When Ba2SrFeO6 (I4/m) is calculated with PET-OMat-S (machine-learned potential), the average volume per atom is 15.5 Å^3/atom.
When Ca2Zr3O8 (C2/m) is calculated with rigid-ion Morse (force field), the average volume per atom is 14.6 Å^3/atom.
When SrAuZn2Sn (I4mm) is calculated with PBEsol, the average volume per atom is 22.1 Å^3/atom.
We ran PET-OMat-S (machine-learned potential) on Pb5Sn3S8 (Pmm2) and found that its average volume per atom is 26.3 Å^3/atom.
When orthorhombic inverse perovskite Sr3SiO is calculated with MACE-MPA-0 (machine-learned potential), the average volume per atom is 25.6 Å^3/atom. As measured, it has a volume of 25.54 Å³/atom (diffraction).
When alpha-germanium monosulfide is calculated with rev-vdW-DF2, the average volume per atom is 20.9 Å^3/atom. When GeS (Pnma) is measured, the volume is 20.48 Å³/atom (diffraction).
We ran PBEsol on ordered Zr0.5Ti0.5O2 (P21) and found that its average volume per atom is 10.2 Å^3/atom.
When Sr2Mg2ZnAu3Ga4 (Cm) is calculated with PBEsol, the average volume per atom is 20.9 Å^3/atom.
When La2Sc2BiSb (I4mm) is calculated with r2SCAN, the average volume per atom is 29.5 Å^3/atom.
When Fe3IrAl4 (P4/mmm) is calculated with PBEsol, the average volume per atom is 12.0 Å^3/atom.
We ran SevenNet-0 (machine-learned potential) on ZrTaW2C4 (P21/m) and found that its average volume per atom is 11.3 Å^3/atom.
We ran PBEsol on Ag3SbSe3Te (R3m) and found that its average volume per atom is 33.5 Å^3/atom.